Calculated properties

Compound	Space group	System	Method	Result	experiment
SiPb	#216	-	DFT-PBEsol	mass per unit volume 6.593 g/cm^3; mean nearest-neighbour (NN) spacing 2.680 angstrom; lattice constant a 6.189 angstrom; d_min(Pb–any atom) 2.680 angstrom	-
zinc-blende AlP	F-43m	+1.2% biaxial strain in the (110) plane	DFT-PBE	mass per unit volume 2.261 g/cm^3; mean nearest-neighbour (NN) spacing 2.393 angstrom; smallest first-neighbour distance of aluminum 2.393 angstrom; longest Al bond length in the first coordination shell 2.407 angstrom; strain along the (110) plane normal -0.698 %	unstrained AlP (cubic, F-43m): density = 2.4 g/cm³ (300 K)
HfPtS₂Se₂	#10	-	PBE+D3(BJ)	mass per unit volume 7.704 g/cm^3; mean nearest-neighbour (NN) spacing 2.488 angstrom; lattice constant a 5.895 angstrom; b lattice parameter 3.661 angstrom; length of lattice vector c 5.976 angstrom; lattice angle β of the conventional cell 95.53 °	-
lanthanum ruthenium aluminum oxide La₂RuAlO₆	#123	-	DFT-PBEsol	mass per unit volume 7.299 g/cm^3; mean nearest-neighbour (NN) spacing 2.057 angstrom; lattice constant a 3.853 angstrom; length of lattice vector c 7.691 angstrom; avg. NN distance at the Ru site (6 neighbors) 1.952 angstrom	-
TiPtSi	Pnma	-	DFT-PBEsol	mass per unit volume 10.34 g/cm^3; mean nearest-neighbour (NN) spacing 2.461 angstrom; lattice constant a 6.298 angstrom; b lattice parameter 3.777 angstrom; length of lattice vector c 7.323 angstrom; avg. NN distance at the Pt site (4 neighbors) 2.429 angstrom	a = 6.336, b = 3.802, c = 7.337 Å (powder XRD, on the paper's own axes)
lutetium gallium aluminum oxide LuGa₂AlO₆	#8	-	DFT-PBE	mass per unit volume 6.158 g/cm^3; mean nearest-neighbour (NN) spacing 1.875 angstrom; b lattice parameter 3.168 angstrom; length of lattice vector c 5.974 angstrom; lattice angle β of the conventional cell 102.7 °; avg. NN distance at the Lu site (6 neighbors) 2.190 angstrom	-
ordered Sc₀.₂₅In₀.₇₅N	#156	-	DFT-PBEsol	mass per unit volume 6.104 g/cm^3; mean nearest-neighbour (NN) spacing 2.131 angstrom; lattice constant a 3.535 angstrom; length of lattice vector c 11.20 angstrom; avg. NN distance at the In site (4 neighbors) 2.158 angstrom	-
intermetallic Co₂NiMn	#139	-	DFT-PBE	mass per unit volume 8.419 g/cm^3; mean nearest-neighbour (NN) spacing 2.491 angstrom; lattice constant a 3.523 angstrom; avg. NN distance at the Mn site (12 neighbors) 2.528 angstrom	-
BeHg₃S₃Se	#160	-	DFT-PBEsol	mass per unit volume 7.003 g/cm^3; mean nearest-neighbour (NN) spacing 2.374 angstrom; lattice constant a 3.995 angstrom; length of lattice vector c 40.45 angstrom; avg. NN distance at the Hg site (4 neighbors) 2.553 angstrom	-
intermetallic SrTl	#221	-	DFT-PBEsol	mass per unit volume 7.466 g/cm^3; mean nearest-neighbour (NN) spacing 3.481 angstrom; lattice constant a 4.020 angstrom; avg. NN distance at the Sr site (8 neighbors) 3.481 angstrom	a = 4.024 Å (CsCl type)
zinc blende ScN	-	-	DFT-PBE	mass per unit volume 3.339 g/cm^3; mean nearest-neighbour (NN) spacing 2.120 angstrom; lattice constant a 4.895 angstrom; d_min(Sc–any atom) 2.120 angstrom	ScN (B1, Fm-3m): density = 4.21 g/cm³
barium tin zirconium oxide Ba₂SnZrO₆	#123	-	DFT-PBEsol	mass per unit volume 6.682 g/cm^3; mean nearest-neighbour (NN) spacing 2.243 angstrom; lattice constant a 4.175 angstrom; length of lattice vector c 8.279 angstrom; avg. NN distance at the Sn site (6 neighbors) 2.075 angstrom	-